Calculated properties

DFT-r2SCAN predicts that the (010) face of In$_3$AsS$_3$ (#8) (film thickness 6.1 Å) has a surface formation energy of 0.49 J/m2.
DFT (LDA) predicts that strontium carbonate (SrCO$_3$) (#11) has a theoretical smallest direct gap of 4.538 eV.
DFT-r2SCAN gives SnCuNi$_4$ (#12) a heat of formation of -0.02 eV atom⁻¹.
DFT-r2SCAN gives the (100) surface of BaZnOS (Pca21) (12.5 Å film) an electron affinity of 1.97 eV.
DFT-r2SCAN predicts that the (110) face of Al$_4$Ni$_3$Rh (#123) (film thickness 6.1 Å) has a N(E) within ~0.2 eV of E$_F$ of 0.523 states/eV per atom.
DFT (LDA) gives the (010) face of VAgK$_2$S$_4$ (#70) (film thickness 16.1 Å) (remark: doubtful: it includes the strain energy of another functional's geometry) a surface formation energy of 0.30 J/m2.
DFT-PBEsol gives CoCuSi (#189) a N(E) within ~0.4 eV of E$_F$ of 0.429 states/eV per atom.
r2SCAN+rVV10 predicts that the (100) surface of HfFe4Ge6 (I-42m) (9.1 Å film) (remark: doubtful: it includes the strain energy of another functional's geometry) has a surface formation energy of 1.83 J/m2.
BEEF-vdW gives neutral V$_{\mathrm{Ti}}$ (next to 4 Cu, 2 Mo and 8 Ti) in Cu$_2$MoTi$_5$ (#139) (32-atom cell, μ$_i$ = μ$_i$(pure element)) (remark: doubtful: it includes the strain energy of another functional's geometry) an energy of formation of 1.85 eV.
HSE12 predicts that the (11$\bar{2}$0) face of CuLaS$_2$ (#156) (film thickness 10.1 Å) (remark: doubtful: it includes the strain energy of another functional's geometry) has a surface formation energy of 0.52 J/m2.
PET-OMat-S (machine-learned potential) predicts that the (11-20) surface of Y2CuAl3 (P3m1) (4.4 Å film) has a surface formation energy of 1.23 J/m2.
DFT-PBEsol gives dicobalt boride (Co$_2$B) (#140) a cell parameter a of 4.902 Å, a c-axis length of 4.185 Å, a mass per unit volume of 8.499 g/cc, an average nearest-neighbor distance ⟨d$_{NN}$⟩ of 2.101 Å and a minimum interatomic distance of 2.092 Å. In the lab, it shows a = 5.014, c = 4.219 Å (Guinier powder XRD) and a density of 8100 kg/m³, or 8.1 g/cm³.
TASK predicts that Ta$_{\mathrm{Cr}}$ (site 3 of 3) in Cr$_5$Ba$_5$O$_{14}$ (#164) (substituted fraction x = 1/5) (remark: not the ground state) has a net spin magnetic moment per cell of 11 μ_B and a maximum atom-resolved spin moment of 3.057 μ_B.
DFT-HSE06 predicts that the (010) face of germanium(IV) sulfide (GeS$_2$) (#43) (film thickness 20.7 Å) has an electron affinity of 4.25 eV.
DFT-r2SCAN predicts that neutral Ba$_{\mathrm{Mg}}$ in AlMg$_3$Ba$_2$ (#166) (24-atom simulation cell) has a N(E) within ~0.4 eV of E$_F$ of 0.741 states/eV per atom.
rVV10 predicts that the (101) surface of Ga8Sn (I4/mmm) (8.0 Å film) has a theoretical bandgap energy of 0.00 eV.
DFT-PBEsol gives Fe substituting for Zn in Zr3Zn4Se (I4/mcm) (1 in 16) (remark: doubtful) a net spin magnetic moment per cell of 0.855 μ_B.
DFT (LDA) predicts that neutral As$_{\mathrm{P}}$ in In$_2$BPAs$_2$ (#44) (30-atom cell, μ$_i$ = μ$_i$(pure element)) has an energy of formation of 0.09 eV.
Stillinger-Weber (force field) predicts that Cd$_2$Zn$_3$S$_4$Se (#1) has a Hill shear modulus of 35.28 GPa, a modulus of elasticity (Hill average) of 91.06 GPa, a max. Γ phonon freq. (computed cell) of 450.5 cm^-1, a Cd$_5$S$_4$Se–Zn$_5$S$_4$Se mixing energy (I$\bar{4}$ endmembers as reference) of 13.22 meV per atom, a Poisson's ratio ν$_H$ in the Hill approximation of 0.291 and a longitudinal sound velocity v$_l$ (polycrystalline) of 5.068 km s⁻¹.
r2SCAN+rVV10 predicts that the (110) surface of PbBrI (Pnma) (10.0 Å film) (remark: doubtful: it includes the strain energy of another functional's geometry) has a surface formation energy of 0.33 J/m2.
DFT-HSE06 gives the (010) face of ZrY$_5$Sb$_6$ (#12) (film thickness 19.3 Å) an electron work function of 3.52 eV.
SOGGA predicts that Ag substituting for Pd in Sc2Pd (Fd-3m) (1 in 8) (remark: doubtful: it includes the strain energy of another functional's geometry) has a ΔE$_{sub}$ of 1.30 eV.
MS0 gives Sc$_6$GeS$_5$ (#12) (remark: doubtful: it includes the strain energy of another functional's geometry) a heat of formation of -1.81 eV atom⁻¹.
OFR2 predicts that MoW$_2$NbTe$_8$ (#156) has a N(E) within ~0.4 eV of E$_F$ of 0.321 states/eV per atom.